DFT results

| Crystal | Space group | Case | Theory | Result | measured |
|---|---|---|---|---|---|
| matlockite-type BaFI | P4/nmm, No. 129 | under uniaxial strain of +1.6% in the [100] direction, other dimensions fixed | CHGNet 0.3.0 (machine-learned potential) | ΔE vs. the undeformed cell 0.975 meV per atom; σ (uniaxial, tension positive) 0.619 GPa | - |
| monoclinic ordered Sn0.5Si0.5O2 | P2, No. 3 | at the lattice parameters of TiSiO4 | DFT (PBEsol) | CBM effective mass 0.50 m0 | - |
| fcc nickel | - | NM calculation | DFT (PBE) | intraband plasma frequency ω_p (isotropic average) 6.495 eV; bulk resistivity × MFP, directional mean 2.962 10⁻¹⁶ Ω m² | Ni (Fm-3m): plasma energy 4.9 eV, product of resistivity and mean free path 18.3 10⁻¹⁶ Ω m² (film, 295 K, by Fuchs' model, Fuchs-Sondheimer fit of resistivity against thickness) |
| rhombohedral AlAs2B | R3m, No. 160 | at the lattice parameters of AlBP2 | DFT (PBEsol) | near-Fermi-level density of states (DOS, window half-width ≈ 0.2 eV) 0.065 states/eV per atom | - |
| perovskite dysprosium cobaltite | - | - | PBE+U | volume per atom 10.5 Å³ per atom | volume 10.35 Å³/atom (diffraction) |
| Pr2CrNiO6 | P21/c | - | PBE+U | a 5.506 Å; b lattice parameter 5.629 Å; unit-cell edge length c 9.471 Å; conventional unit-cell parameter β 125.1 degrees | - |
| Mg2AsBr | R-3m | at 10 GPa | DFT-LDA | near-Fermi-level density of states (DOS, window half-width ≈ 0.2 eV) 0.254 states/eV per atom; ⟨v_F⟩ 4.227 10⁵ m/s | - |
| Sc2O3 | R-3c | -1% uniaxial strain along [1-100] | DFT (PBEsol) | a 5.278 Å; unit-cell edge length c 14.17 Å; ρ 3.993 g/cm3; avg. NN distance r_NN 2.050 Å; minimum first-shell distance around Sc 2.050 Å; longest Sc bond length in the first coordination shell 2.187 Å | unstrained Sc2O3 (body-centred cubic, Ia-3): density 3.864 g/cm³ |